Calculated properties

GaAsP2Te6 (No. 146) | vdW-DF-cx | formation energy: 0.09 eV/atom
LuInN2 (P3m1), on the lattice of ScInN2 | DFT-LDA | mean distance to the nearest neighbour: 2.105 Å | mean distance from the Lu site to its 4 nearest neighbours: 2.115 Å
Ca3Ni7B2 (No. 166) | GGA-PBE | lattice constant a: 5.129 Å | lattice constant c: 21.27 Å [measured: a = 5.157, c = 21.433 Å (diffraction)]
ordered In0.5Sc0.5N (No. 122) | GGA-PBE | hole mass (harmonic mean over directions): 1.657 m_e
HfGeO4 (No. 113) | SevenNet-0 (machine-learned potential) | bulk modulus: 198 GPa [measured: HfGeO4 (I41/a): bulk modulus = 242 GPa]
ordered Ge0.5Si0.5O2 (No. 65), ε_biax = +2.4% in the (001) plane | GGA-PBEsol | calculated band gap: 2.76 eV
BiGaAl2Sb4 (No. 115) | r²SCAN (remark: doubtful: the gap is so narrow that the bands may be inverted) | hole mass (harmonic mean over directions): 0.424 m_e
Hf4Al2CN (No. 164), ε_biax = +0.5% in the (0001) plane | PET-MAD-S 1.6 (machine-learned potential) | energy relative to the unstrained cell: 0.781 meV/atom | mean in-plane stress, positive in tension: 1.529 GPa
ZrNBr (Cmmm), at 6 GPa | GGA-PBE | density of states within about 0.2 eV of the Fermi level: 0.252 states/eV per atom
Zn4CI4 (No. 139) | GGA-PBE | calculated band gap: 0.00 eV
TiMoN2 (No. 166) | PET-OMAD-S (machine-learned potential) | lowest optical phonon at the zone centre (negative if imaginary): -72.65 cm⁻¹
HfZr2TiSi4 (Pm) | WC (remark: doubtful: it includes the strain energy of another functional's geometry) | formation energy: -0.90 eV/atom
ordered Zr0.5Ti0.5Si (No. 11) | WC | density of states within about 0.2 eV of the Fermi level: 0.298 states/eV per atom
zinc blende BP | PBE+D3 | shear modulus (Hill average): 166.4 GPa | Young's modulus (Hill average): 374.3 GPa | elastic constant C11: 347.2 GPa | elastic constant C12: 75.80 GPa | elastic constant C44: 190.7 GPa [measured: shear modulus = 136 GPa, Young's modulus = 324 GPa, C11 = 315 GPa (293 K), C12 = 100 GPa (293 K), C44 = 160 GPa (293 K)]
Ga2BP3 (No. 9) | DFT-LDA | hole mass (harmonic mean over directions): 0.278 m_e | shear modulus (Hill average): 76.69 GPa | Young's modulus (Hill average): 187.0 GPa | Poisson's ratio (Hill average): 0.219 | Vickers hardness (empirical estimate): 11.58 GPa
Ag6SbBi (No. 187), in the unit cell of Na6SbBi | r²SCAN (remark: doubtful) | density of states within about 0.2 eV of the Fermi level: 0.231 states/eV per atom
Sr3ScNbO7 (No. 107) | GGA-PBE | hole mass (harmonic mean over directions): 1.536 m_e
MgCdZn2O4 (No. 38), +1.5% axial strain in the [010] direction | DFT-LDA | hole mass (harmonic mean over directions): 0.460 m_e
As2Se3 (No. 12), ε_biax = +2% in the (100) plane | PBE+D3(BJ) (remark: without LO-TO splitting) | highest zone-center phonon: 236 cm-1
Ag (No. 229) | GGA-PBE | density of states within about 0.2 eV of the Fermi level: 0.286 states/eV per atom | mean Fermi velocity: 13.77 10⁵ m/s | energy relative to the R-3m structure: 27.49 meV/atom
Sr2HfZrO6 (No. 87) | TPSS | formation energy: -3.41 eV/atom
Y2Sc5InN8 (No. 65) | GGA-PBEsol | volume: 12.2 Å³/atom
Sn2Sb2Se5 (No. 8), +2.4% biaxial strain parallel to (001), zero out-of-plane strain | GGA-PBEsol | mean distance to the nearest neighbour: 2.756 Å | shortest distance from Se to its first shell of neighbours: 2.709 Å | longest distance from Se to its first shell of neighbours: 3.256 Å
Gd3Mn2C6 (P63/m) | PBE+U | formation energy: -0.23 eV/atom